Computed values

| crystal | space group | case | method | remark | result | experimental value |
|---|---|---|---|---|---|---|
| Cs2ZrSe3 | Cmcm, no. 63 | - | the RPA on the volume (on r2SCAN's orbitals) | - | V0 (RPA) 36.81 Å³/atom | - |
| stannite Ag2CdGeSe4 | - | (001) face | r2SCAN+rVV10 | - | γ_surf 0.35 J/m2 | - |
| YZnGe | P63/mmc | - | r2SCAN | - | net magnetic moment μ 0.00 μ_B/atom | - |
| RhZn7 | Fm-3m | - | the RPA on formation and cohesion (on r2SCAN's orbitals) | - | cohesive energy in the random-phase approximation 1.86 eV atom⁻¹; random-phase-approximation (RPA) formation energy -0.182 eV atom⁻¹ | - |
| orthorhombic MnNiSi | - | - | the learned potential PET-OMATPES (at r2SCAN's structures) | - | energy of formation ΔEf from a machine-learned interatomic potential -0.574 eV atom⁻¹; machine-learned force field (MLFF) pressure in the DFT-optimised unit cell 0.6 GPa | - |
| Ca2P2S6 | P21/c | - | r2SCAN+rVV10 | - | B0 41 GPa | - |
| ordered CuGaTe0.5S1.5 | C2, no. 5 | - | an optimally tuned hybrid (PBE-based, with a spin-orbit correction) | - | computed direct–fundamental bandgap difference (optimally tuned hybrid functional) 0.00 eV | - |
| CaSb2O6 | Pbcn | - | HSE06 | - | mean atomic volume 12.7 Å³/atom | CaSb2O6 (P-31m): volume 13.27 Å³/atom (294 K, diffraction) |
| Ti4C3N | R-3m, no. 166 | - | PBEsol+DMFT at 600 K with a fixed double counting | - | magnetic-ion share of the DMFT DOS at the gap edge where that share is smaller (0 if gapless or if a wide band sets the gap) 0.00 % | - |
| ZnBe3Te4 | I-42m | - | r2SCAN+rVV10 | - | E_form -0.47 eV atom⁻¹ | - |
| SrV2O6 | Pnma, no. 62 | (010) face | r2SCAN+U | - | γ_surf 0.64 J/m2 | - |
| GdCuO2 | R-3m | - | r2SCAN | with a gain too small to trust | spin-spiral period length 2π/q 11 Å; deviation from collinearity of the nearest mutually rotated spins in the spin spiral 61 °; spin-spiral twist rate q 329 ° per nm | - |